r2SCAN meta-GGA predicts that ordered Ta0.5Nb0.5Se4 (P422, no. 89) (remark: doubtful: it includes the strain energy of another functional's geometry) has an energy of formation of -0.57 eV/atom.

MACE-MPA-0 (machine-learned potential) gives Sn3ZnO4 (Pm-3m, no. 221) an energy of formation of -0.88 eV/atom.

SevenNet-0 (machine-learned potential) predicts that SrNbO3 (Pnma, no. 62) has an energy of formation of -2.80 eV/atom.

AM05 gives SnSi2 (I41/amd) (remark: doubtful: it includes the strain energy of another functional's geometry) an energy of formation of 0.14 eV/atom.

DFT-LDA gives CaMg5Te6 (Cm) an energy of formation of -0.92 eV/atom.

optB88-vdW predicts that ordered InSb0.25As0.75 (Cm, no. 8) has an energy of formation of -0.18 eV/atom.

r2SCAN meta-GGA gives PtCu5 (C2/m, no. 12) an energy of formation of -0.08 eV/atom.

r2SCAN meta-GGA gives TiNbAlC (P-6m2, no. 187) (remark: doubtful: it includes the strain energy of another functional's geometry) an energy of formation of -0.75 eV/atom.

RPBE+D3 gives Bi2S2Se (P2/m, no. 10) an energy of formation of -0.41 eV/atom.

r2SCAN meta-GGA predicts that Zr6CO (P312, no. 149) has an energy of formation of -1.04 eV/atom.

PBE+D3 predicts that In8P6AsSb (Cm, no. 8) (remark: doubtful: it includes the strain energy of another functional's geometry) has an energy of formation of -0.23 eV/atom.

Experiment gives CuInS2 (I-42d) a formation enthalpy of -222 kJ/mol (give or take 0.034, from 902 to 1,110 K, by Knudsen-cell mass spectrometry). r2SCAN meta-GGA predicts that roquesite (CuInS2) has an energy of formation of -0.65 eV/atom.

PET-OMat-S (machine-learned potential) predicts that Pd2BC2 (I4/mmm, no. 139) has an energy of formation of 0.74 eV/atom.

PET-MAD-S 1.6 (machine-learned potential) gives Ca2SbCl (P3m1, no. 156) an energy of formation of -1.72 eV/atom.

DFT (PBEsol) predicts that a free-standing 2D crystal of Pt2SSeTe2 (P3m1, no. 156) (1L) (remark: doubtful: it includes the strain energy of another functional's geometry) has an energy of formation of -0.25 eV/atom.

DFT (PBEsol) predicts that MoCr2Ge6 (C222) (remark: doubtful: it includes the strain energy of another functional's geometry) has an energy of formation of -0.05 eV/atom.

PBE+D3(BJ) gives W3S4Se2 (Cm, no. 8) an energy of formation of -0.83 eV/atom.

r2SCAN meta-GGA predicts that ordered Sn0.25Si0.75 (P3m1, no. 156) has an energy of formation of 0.16 eV/atom.

DFT (PBE) gives Cs2Ga2Te3S (P1) an energy of formation of -0.82 eV/atom.

DFT (PBE) gives Hf2TiNb2C2N3 (Imm2, no. 44) (remark: doubtful: it includes the strain energy of another functional's geometry) an energy of formation of -1.20 eV/atom.

WC predicts that ordered Sb2Se0.5Te2.5 (C2/m, no. 12) (remark: doubtful: it includes the strain energy of another functional's geometry) has an energy of formation of -0.15 eV/atom.

PET-MAD-S 1.6 (machine-learned potential) gives In3Al2P3As2 (R3m, no. 160) an energy of formation of -0.46 eV/atom.

DFT (PBE) gives YLuTa2O8 (P2, no. 3) an energy of formation of -3.29 eV/atom.

rev-vdW-DF2 gives InGaSSe (R3m, no. 160) an energy of formation of -0.56 eV/atom.

MS2 gives Ge5Si7 (R3, no. 146) (remark: doubtful: it includes the strain energy of another functional's geometry) an energy of formation of 0.04 eV/atom.

PBE+D3 predicts that a free-standing 2D crystal of ordered In0.5Ga0.5Se (R3m, no. 160) (1L) (remark: doubtful: it includes the strain energy of another functional's geometry) has an energy of formation of -0.50 eV/atom.

Experimentally, NiSi (Pnma) has a formation enthalpy of -20.6 kcal/mol (298 K). DFT (PBE) gives MnP-type NiSi (Pnma, no. 62) (remark: doubtful: it includes the strain energy of another functional's geometry) an energy of formation of -0.48 eV/atom.

PET-OMat-S (machine-learned potential) predicts that KRbCu2Cl3Br3 (Cm, no. 8) has an energy of formation of -1.12 eV/atom.

MACE-MPA-0 (machine-learned potential) predicts that ordered BaGe0.5Si0.5 (Amm2, no. 38) has an energy of formation of -0.50 eV/atom.

PET-MAD-S 1.6 (machine-learned potential) gives chalcopyrite AgAlSe2 (I-42d, no. 122) an energy of formation of -0.74 eV/atom.

DFT (PBEsol) gives Hf2ZrTi2N5 (Imm2, no. 44) an energy of formation of -1.93 eV/atom.

DFT (PBE) gives BaSrInTaO6 (I4/mmm, no. 139) an energy of formation of -2.60 eV/atom.